Calculated properties

tetragonal Ti$_{2}$ZrBa$_{3}$O$_{9}$ (#123) (+4.5% shear deformation between [110] and [001]) was studied in HSE06, where its calculated E$_{g}$ equals 3.14 eV.
Within PBE, GeZrO3 (Amm2) is found to have a calculated smallest valence-to-conduction band gap at the same k-point of 3.042 eV.
Co6IrNi (P-6m2) was studied in PET-OMat-S (machine-learned potential), where its average volume per atom equals 11.4 Å³ per atom.
rhombohedral InAlN$_{2}$ (#166) was studied in SCAN (remark: doubtful: it includes the strain energy of another functional's geometry), where its heat of formation equals -0.51 eV atom⁻¹.
Within LDA, cubic LaGe$_{3}$ (#221) is found to have a lowest optical-branch frequency at the BZ center (negative for an imaginary mode) of -52.14 1/cm.
WMoO6 (Amm2) (-1.5% biaxial strain in the (001) plane) was studied in rev-vdW-DF2, where its unit cell dimension a equals 3.707 Å, its b lattice parameter equals 3.721 Å, its length of lattice vector c equals 14.65 Å, its density equals 6.173 g cm⁻³, its average distance from each atom to its closest neighbor equals 1.802 Å and its minimum first-shell distance around W equals 1.712 Å.
orthorhombic FeSbO$_{4}$ (#65) (+1.2% [010] uniaxial strain) was studied in r2SCAN, where its unit cell dimension a equals 6.457 Å, its b lattice parameter equals 6.775 Å, its length of lattice vector c equals 3.072 Å, its density equals 5.970 g cm⁻³, its average distance from each atom to its closest neighbor equals 1.984 Å and its minimum first-shell distance around Sb equals 1.964 Å. Experiment gives unstrained FeSbO4 (rutile, P42/mnm) a density of 6 g/cm³ (powder).
Within PBEsol, trigonal PbCdSe$_{2}$ (#156) is found to have a lowest optical-branch frequency at the BZ center (negative for an imaginary mode) of 14.12 1/cm.
tetragonal Sn$_{2}$YKO$_{6}$ (#123) was studied in r2SCAN, where its reciprocal of the direction-averaged inverse hole effective mass equals 1.617 mₑ.
tetragonal La$_{2}$AsF$_{2}$Cl (#99) was studied in PBEsol, where its calculated smallest valence-to-conduction band gap at the same k-point equals 0.258 eV.
AlB7N8 (Amm2) was studied in LDA (remark: doubtful: it includes the strain energy of another functional's geometry), where its heat of formation equals -1.35 eV atom⁻¹.
Within PW91, monoclinic Al$_{2}$Ga (#15) (at 16 GPa) is found to have a DOS within ~0.2 eV of E$_{F}$ of 0.347 states/eV per atom.
rock-salt LaTe (Fm-3m) was studied in PBEsol, where its density equals 6.785 g cm⁻³, its average distance from each atom to its closest neighbor equals 3.195 Å, its unit cell dimension a equals 6.390 Å and its avg. NN distance at the Te site (6 neighbors) equals 3.195 Å. In the lab, it shows a density of 6.68 g/cm³ (cubic, theoretical density) and a = 6.422 Å (diffraction).
Tl4Au6S5 (P31m) was studied in PBEsol, where its reciprocal of the direction-averaged inverse hole effective mass equals 0.891 mₑ.
Within SCAN, trigonal ZnCd$_{3}$S$_{2}$Se$_{2}$ (#156) (remark: doubtful: it includes the strain energy of another functional's geometry) is found to have a heat of formation of -0.75 eV atom⁻¹.
NbSi2 (Fm-3m) was studied in PBEsol, where its calculated E$_{g}$ equals 0.00 eV. In the lab, NbSi2 (phase not stated) shows a band gap of 0 eV (metallic, no gap).
hexagonal MnBe$_{3}$CsF$_{9}$ (#188) was studied in PBE+U, where its net spin moment equals 0.36 μ_B/atom.
TiSiO4 (F-43m) was studied in PBEsol, where its Voigt–Reuss–Hill shear modulus equals 25.66 GPa, its Young's modulus E in the Hill approximation equals 71.70 GPa, its C$_{11}$ equals 138.6 GPa, its C$_{12}$ equals 104.6 GPa, its C$_{44}$ equals 33.87 GPa and its Poisson's ratio (Hill) equals 0.397.
monoclinic ZnHgS$_{2}$ (#3) (+1.2% [001] uniaxial strain) was studied in PBE, where its m$_{e}$* equals 0.12 mₑ.
GeI2 (P42/mnm) (on the lattice of SnI2) was studied in HSE06, where its calculated E$_{g}$ equals 2.09 eV. In experiments on unstrained GeI2 (P-3m1), the band gap is 2.59 eV (optical measurement).
Within PET-OMat-S (machine-learned potential), hexagonal RhRu$_{9}$ (#187) (remark: without LO-TO splitting) is found to have a highest-frequency Γ mode without LO–TO splitting of 253 1/cm.
Within PBE+D3(BJ), monoclinic Sn$_{3}$GeSe$_{8}$ (#10) (-1% [100] uniaxial strain) is found to have a total energy per atom referenced to zero strain of 0.734 meV/atom and a uniaxial stress (tension positive) of -0.936 GPa.
Within optB86b-vdW, monoclinic SnPbZn$_{2}$ (#6) is found to have an average volume per atom of 22.4 Å³ per atom.
Within HSE06@PBE, a 2D sheet of HgSbSeS$_{2}$ is found to have an E$_{vac}$ − E$_{VBM}$ of 6.38 eV.